Within DFT (PBEsol), 2H-SiC (space group P63mc) is found to have a volume per atom of 10.3 Å3/atom. In experiments on SiC (P63mc), the volume is 10.34 Å³/atom (diffraction).
HfZr2N3 (space group I4/mmm) was studied in rev-vdW-DF2, where its DOS near EF (about ±0.2 eV) equals 0.313 states/eV per atom.
4H-Ge (space group P63/mmc, #194) was studied in r2SCAN meta-GGA, where its calculated band gap equals 0.23 eV.
Mg2Ni3Ga (space group R-3m) was studied in DFT (PBEsol), where its DOS near EF (about ±0.4 eV) equals 0.548 states/eV per atom.
Neutral antisite Ti on the Sn sublattice in TiSn2Se6 (space group R-3, #148) (36-atom cell) was studied in PBE+D3(BJ), where its DOS near EF (about ±0.4 eV) equals 0.415 states/eV per atom.
Within DFT (PBEsol), the (11-20) Pb3S2Se surface (space group P-3m1, #164) (6.3 Å film) is found to have a surface energy γ of 0.62 J/m2.
Within DFT (PBEsol), the (010) TiVO4 surface (space group Pc, #7) (4.6 Å film) is found to have a surface energy γ of 0.81 J/m2.
The (110) surface of alpha-SnS (space group Pnma) (7.6 Å film) was studied in DFT (PBE), where its surface energy γ equals 0.28 J/m2.
Within r2SCAN meta-GGA, PtNi3GeSi3 (space group Pm, #6) is found to have a DOS near EF (about ±0.4 eV) of 0.285 states/eV per atom.
Within r2SCAN meta-GGA, Nb4CoSi (space group P4/mcc, #124) is found to have a DOS near EF (about ±0.4 eV) of 0.818 states/eV per atom.
KMnFeAs2 (space group Cmme) was studied in PET-OMat-S (machine-learned potential), where its minimum optical phonon frequency ω_min at the Γ point (imaginary modes negative) equals 92.51 cm⁻¹.
the (10-10) wurtzite ZnO surface (space group P63mc, #186) (8.5 Å film) was studied in r2SCAN meta-GGA (remark: doubtful: it includes the strain energy of another functional's geometry), where its surface energy γ equals 1.03 J/m2.